Simulation summary

When a (010)-oriented film of Zr₃RuW₂Si₃ (~12 Å thick ({10-10} of the parent hexagonal lattice)) is calculated with revPBE, the work function is 3.41 eV.
We ran r2SCAN+SOC on a (010) film of MgAl5 (about 7 Å thick ({110} on the underlying cubic axes), with Si for the outermost Al) and found that its work function is 3.88 eV.
We ran DFT-PBE on a (001)-oriented surface of WMo₂ (Fmmm, #69) (13.3 Å slab) and found that its work function is 4.54 eV.
When a (10-10) film of MoP (about 14 Å thick, with C for the outermost P) is calculated with DFT-PBE, the work function is 4.26 eV.
We ran DFT-PBEsol on a (100)-oriented surface of PtPdGeSi (Pmn2₁, #31) (7.1 Å slab) and found that its work function is 4.77 eV.
When a (100)-oriented surface of LaFeSi (P4/nmm, #129) (6.1 Å slab) is calculated with vdW-DF-C09, the work function is 2.40 eV. In the lab, LaFeSi (P4/nmm) shows a work function of 3.2 eV (powder).
We ran DFT (LDA) on the (001) surface of Fe2Si (I4/mmm) (4.4 Å film) and found that its work function is 4.51 eV.
We ran DFT-PBE on the (111) surface of Ag (Fm-3m) (11.7 Å film) and found that its work function is 4.53 eV. In experiments on the (111) surface of Ag (Fm-3m), the work function is 4.5 eV (single crystal, (111) face, 298 K, UPS secondary electron cutoff).
We ran DFT (r2SCAN) on a neutral Nb vacancy in a sheet of NbWS4 (36-atom cell) and found that its work function is 5.98 eV.
We ran PBE+D3(BJ) on a 2D slab of TaWSe₄ (Pmmn, #59) (1 layer thick) and found that its work function is 5.26 eV.
When a (001)-oriented surface of Cu₃Al₂ (C2/m, #12) (5.2 Å slab) is calculated with DFT (LDA), the work function is 4.78 eV.
When the (100) surface of orthorhombic NiGe (Pnma) (10.7 Å film) is calculated with DFT-PBEsol, the work function is 4.73 eV.
We ran PBE+D3(BJ) on a 2D slab of VSnS₄ (P2/m, #10) (2-layer slab) and found that its work function is 5.96 eV.
When a (010)-oriented surface of CoNiSi (Pnma, #62) (5.5 Å slab) is calculated with DFT-PBE, the work function is 4.82 eV.
When a (101̄0)-oriented surface of Fe₃Co₃NiPd₂ (P31m, #157) (7.7 Å slab) is calculated with DFT-PBEsol, the work function is 4.52 eV.
When a (112̄0)-oriented surface of Mg₂Sb₃ (P3̄m1, #164) (4.8 Å slab) is calculated with PBE+D3(BJ), the work function is 4.48 eV.
We ran RPBE on a (001)-oriented film of iron monoboride (roughly 7 Å in thickness, outermost B sites occupied by Al) and found that its work function is 3.88 eV.
When a (001)-oriented surface of B1 tantalum monocarbide (4.5 Å slab) is calculated with WC, the work function is 3.37 eV. Measurements on it find a work function of 4.3 eV ((001) face, experiment quoted from Aizawa).
We ran DFT-PBE on a (100)-oriented surface of TiNbSi₂ (Immm, #71) (5.4 Å slab) and found that its work function is 4.08 eV.
We ran PBE+D3(BJ) on a (001)-oriented film of lanthanum carbide (roughly 13 Å in thickness, outermost C sites occupied by Si) and found that its work function is 5.06 eV.
We ran DFT (LDA) on a Pb atom occupying a Sb lattice site (site 2 of 2) in a sheet of GST-124 (with 12.5% lead) (remark: doubtful) and found that its work function is 5.07 eV.
We ran DFT-PBEsol on an As atom occupying a Se lattice site (site 1 of 4) in a sheet of Sn₂GeS₂Se₄ (with 8.33% arsenic) (remark: doubtful) and found that its work function is 5.01 eV.
When a 2D slab of B₂CTe (R3m, #160) (2-layer slab) is calculated with DFT (LDA) (remark: doubtful), the work function is 4.65 eV.
When a (100)-oriented surface of Mg₄PdZn (C2/m, #12) (10.0 Å slab) is calculated with DFT-PBE, the work function is 3.38 eV.